Calculated properties

r2SCAN meta-GGA predicts that V₃GaCoSe₈ (R3m) has a net spin moment of 0.00 Bohr magnetons per atom.

r²SCAN+U gives Fe₉Ca₄O₁₇ (P1) a net spin moment of 0.00 Bohr magnetons per atom.

r²SCAN+U+rVV10 gives MnKBr₃ (Pnma) a net spin moment of 0.00 Bohr magnetons per atom.

r2SCAN meta-GGA gives Sc3IrO7 (C2221) a net spin moment of 0.00 Bohr magnetons per atom.

r²SCAN+U+rVV10 gives Mn₂TlRb₃Br₉ (P3̄m1) a net spin moment of 0.00 Bohr magnetons per atom.

r2SCAN meta-GGA gives CuMgGeO4 (Imma) a net spin moment of 0.14 Bohr magnetons per atom.

r2SCAN meta-GGA predicts that silver(II) disulfate (P1̄) has a net spin moment of 0.00 Bohr magnetons per atom.

r2SCAN meta-GGA predicts that ThCr2Si2-type Co₂LaP₂ has a net spin moment of 0.00 Bohr magnetons per atom. In experiments on it, the net moment is 0.184 μB/atom (at 2 K, from Arrott plots of the magnetisation, on a single crystal).

r2SCAN meta-GGA predicts that SrRu3O9 (P21/m) has a net spin moment of 0.00 Bohr magnetons per atom.

r2SCAN meta-GGA predicts that AgSrF₄ (I4/mcm) has a net spin moment of 0.00 Bohr magnetons per atom.

r2SCAN meta-GGA predicts that cubic double perovskite ReZnBa₂O₆ has a net spin moment of 0.10 Bohr magnetons per atom. In experiments on ReZnBa2O6 (Fm-3m), the net moment is 0.024 μB/atom (roughly, the net moment of a canted ferromagnet, at 2 K, by SQUID magnetometry, on a polycrystal).

r²SCAN+U gives VMg₂O₃ (Immm) a net spin moment of 0.00 Bohr magnetons per atom.

r²SCAN+U predicts that VAlGa₂O₆ (C2/c) has a net spin moment of 0.00 Bohr magnetons per atom.

r²SCAN+rVV10 gives UCuKSe₃ (Cmcm) a net spin moment of 0.33 Bohr magnetons per atom.

r²SCAN+U gives FeNbF6 (P-1) a net spin moment of 0.38 Bohr magnetons per atom.

r²SCAN+U predicts that MnSe₃O₉ (Cc) has a net spin moment of 0.00 Bohr magnetons per atom.